DFT results

Q: What does PBE+U give for cubic Co₆Eu₁₂Sn (Im3̄)?
A: The volume is 30.1 Å³/atom.

Task: estimate the DFT-r2SCAN result for rocksalt germanium selenide.
Answer: volume 22.0 Å³/atom
When GeSe (Pnma) is measured, the volume is 22.57 Å³/atom (diffraction).

Q: What does rev-vdW-DF2 give for W2SSe2Te (P3m1)?
A: The volume is 21.0 Å³/atom.

Task: estimate the PBE+D3(BJ) result for orthorhombic Mo₂ReS₈W (Pmm2) (+1.5% axial strain in the [001] direction).
Answer: volume 17.4 Å³/atom

Task: estimate the PET-OMat-S (machine-learned potential) result for tetragonal ordered Sc₀.₂₅Ga₀.₂₅Al₀.₅N (P4/mmm).
Answer: volume 9.7 Å³/atom

Q: What does PET-OMat-S (machine-learned potential) give for trigonal ordered Mg₀.₃₇₅Zn₀.₆₂₅S₀.₈₇₅Se₀.₁₂₅ (P3m1) ((112̄0) plane strained biaxially by +1%)?
A: The volume is 22.0 Å³/atom.

Task: estimate the optB88-vdW result for trigonal HfSSe (P3̄m1) (ordering with P3̄m1 symmetry, 38% of pairs unlike).
Answer: volume 23.6 Å³/atom

Q: What does vdW-DF give for rhombohedral Fe₂OS (R3̄m) (remark: not the ground state)?
A: The volume is 13.1 Å³/atom.

Task: estimate the SevenNet-0+D3(BJ) (machine-learned potential) result for Ba2AlTaO6 (P4/mmm).
Answer: volume 13.0 Å³/atom

Task: estimate the PET-OMat-S (machine-learned potential) result for YAl3Ga2N6 (P3m1) (-1.2% biaxial strain in the (0001) plane).
Answer: volume 9.7 Å³/atom

Q: What does PET-MAD-S 1.6+D3(BJ) (machine-learned potential) give for Cd3S2Se (P3m1) (-2% biaxial strain in the (0001) plane)?
A: The volume is 25.5 Å³/atom.

Task: estimate the PET-OMat-S (machine-learned potential) result for monoclinic ordered Mg₀.₅Zn₀.₅SiO₃ (Cm) (+2% axial strain in the [010] direction).
Answer: volume 10.7 Å³/atom

Task: estimate the MACE-MPA-0+D3(BJ) (machine-learned potential) result for orthorhombic B₂NP (Cmm2) (at 3 GPa) (remark: doubtful: it relaxed to a cell whose proportions differ from the given one's by over 8%).
Answer: volume 10.7 Å³/atom

Task: estimate the r²SCAN+rVV10 result for cubic iron (Fe) (Fm3̄m) (remark: doubtful).
Answer: volume 9.9 Å³/atom
Measurements on it find a volume of 11.58 Å³/atom (diffraction).

Q: What does SevenNet-0 (machine-learned potential) give for monoclinic ordered Ge₀.₇₅Si₀.₂₅O₂ (C2/m)?
A: The volume is 9.3 Å³/atom.

Task: estimate the DFT-PBE result for monoclinic ordered CdS₀.₇₅Se₀.₂₅ (Cm).
Answer: volume 27.0 Å³/atom

Task: estimate the AM05 result for PbFCl-type BaClF.
Answer: volume 23.5 Å³/atom
As measured, it has a volume of 23.56 Å³/atom (diffraction).

Task: estimate the WC result for zincblende zinc sulphide (F4̄3m) ((111) plane strained biaxially by +1%).
Answer: volume 20.0 Å³/atom
Experiment gives unstrained ZnS (F-43m) a volume of 19.09 Å³/atom (diffraction).

Task: estimate the DFT-PBEsol result for monoclinic Ge₂MoNbSi₆W₂ (Pm) ((001) plane strained biaxially by -1%).
Answer: volume 13.8 Å³/atom

Q: What does DFT-PBEsol give for tetragonal BiBrO₄Sc₂ (P4/mmm)?
A: The volume is 18.0 Å³/atom.

Task: estimate the MACE-MPA-0 (machine-learned potential) result for tetragonal BiCa₃O₇P (I4mm).
Answer: volume 14.5 Å³/atom

Q: What does PET-OMat-S (machine-learned potential) give for trigonal ordered CdSe₀.₅Te₀.₅ (P3m1)?
A: The volume is 33.1 Å³/atom.

Task: estimate the PET-OMAD-S (machine-learned potential) result for tetragonal ordered Sn₀.₅Ge₀.₂₅Si₀.₂₅ (P4̄m2) (+1% axial strain in the [110] direction).
Answer: volume 27.8 Å³/atom

Q: What does DFT-PBEsol give for cubic europium telluride (EuTe) (Fm3̄m) (+2% axial strain in the [111] direction)?
A: The volume is 32.6 Å³/atom.
In experiments on unstrained EuTe (Fm-3m), the volume is 35.68 Å³/atom (diffraction).

Q: What does PET-OMAD-S (machine-learned potential) give for orthorhombic barium cuprate (BaCuO₂) (Cmcm)?
A: The volume is 16.2 Å³/atom.

Q: What does DFT-PBEsol give for CoNiSiS4 (Cm)?
A: The volume is 15.5 Å³/atom.

Q: What does DFT-PBE give for Tl2Te5 (I4/m)?
A: The volume is 37.4 Å³/atom.

Task: estimate the DFT (LDA) result for Hg2SSe (R3m).
Answer: volume 26.5 Å³/atom

Task: estimate the PET-OMat-S (machine-learned potential) result for tetragonal GeSc₂Se₂Te₂ (I4̄m2) ((001) plane strained biaxially by +2%).
Answer: volume 27.4 Å³/atom

Task: estimate the SevenNet-0+D3(BJ) (machine-learned potential) result for tetragonal ordered SrTi₀.₅Hf₀.₅O₃ (I4/m).
Answer: volume 12.8 Å³/atom

Task: estimate the rSCAN result for epsilon-Fe2N-type ditungsten carbide.
Answer: volume 12.4 Å³/atom

Q: What does PET-MAD-S 1.6 (machine-learned potential) give for rhombohedral Br₄K₆O (R3̄c)?
A: The volume is 32.7 Å³/atom.